We ran MS2 on Br3 Li6 N1 in #87 (I4/m before relaxation) (remark: doubtful: it includes the strain energy of another functional's geometry) and found that its enthalpy of formation is -1.14 eV atom⁻¹.
Measurements on O5 Ta2 (phase not stated) find a formation enthalpy of -2089.2 kJ/mol. We ran r2SCAN on O5 Ta2 in #65 (remark: doubtful: it includes the strain energy of another functional's geometry) and found that its enthalpy of formation is -3.10 eV atom⁻¹.
When O6 Pb1 Sr1 Zr2 in #65 is calculated with PBEsol, the enthalpy of formation is -2.98 eV atom⁻¹.
When GeSc2Se2Te2 in I-4m2 is calculated with PET-OMAD-S (machine-learned potential), the enthalpy of formation is -0.99 eV atom⁻¹.
When Hg1 S3 Se3 Zn5 in #156 is calculated with PBE, the enthalpy of formation is -0.64 eV atom⁻¹.
When TaNb3O8 in P2/m is calculated with PBEsol, the enthalpy of formation is -2.64 eV atom⁻¹.
We ran r2SCAN on I1 Si2 Y3 in #164 (remark: doubtful: it includes the strain energy of another functional's geometry) and found that its enthalpy of formation is -0.98 eV atom⁻¹.
We ran SevenNet-l3i5 (machine-learned potential) on Pd1 Si1 Ti1 in #22 and found that its enthalpy of formation is -0.56 eV atom⁻¹.
We ran PBE on Al4 Co3 in #8 (remark: doubtful: it includes the strain energy of another functional's geometry) and found that its enthalpy of formation is -0.33 eV atom⁻¹.
When Sb8 Se3 Te1 in #156 is calculated with r2SCAN (remark: doubtful: it includes the strain energy of another functional's geometry), the enthalpy of formation is -0.08 eV atom⁻¹.
We ran revPBE on Ag1 Ca2 Sn1 in #38 and found that its enthalpy of formation is -0.48 eV atom⁻¹.
We ran LDA on Se4 Sn1 V1 in #164 (remark: doubtful: it includes the strain energy of another functional's geometry) and found that its enthalpy of formation is -0.42 eV atom⁻¹.
In experiments on Al2 Zr1 (C14 Laves, MgZn2 type (hP12), P63/mmc), the formation enthalpy is -168.9 kJ/mol (298 K, solution calorimetry in liquid Al). We ran PET-OMat-S (machine-learned potential) on Al2 Zr1 in #227 and found that its enthalpy of formation is -0.53 eV atom⁻¹.
When N4 Sc3 Ti1 in #221 is calculated with WC, the enthalpy of formation is -2.34 eV atom⁻¹.
We ran MACE-MPA-0 (machine-learned potential) on Mg1 S8 Zn7 in #156 and found that its enthalpy of formation is -0.88 eV atom⁻¹.
We ran PBEsol on TaZrSe3Te in P3m1 (remark: doubtful: it includes the strain energy of another functional's geometry) and found that its enthalpy of formation is -0.88 eV atom⁻¹.